Computed values

MoSSe (P63mc), +1.6% uniaxial strain along [1-100] / GFN1-xTB (tight binding) (remark: doubtful: it relaxed to a cell whose proportions differ from the given one's by over 8%; without LO-TO splitting) / ω_max(Γ) 362 cm-1; vs measured: MoSSe (Janus 2H-type monolayer, P3m1): highest zone-centre phonon = 444 cm⁻¹ (monolayer, 10 K, Raman)
TaHf3Se2Te6 (P3m1, trigonal) / PET-MAD-S 1.6 (machine-learned potential) (remark: doubtful: it includes the strain energy of another functional's geometry) / E_f -0.83 eV atom⁻¹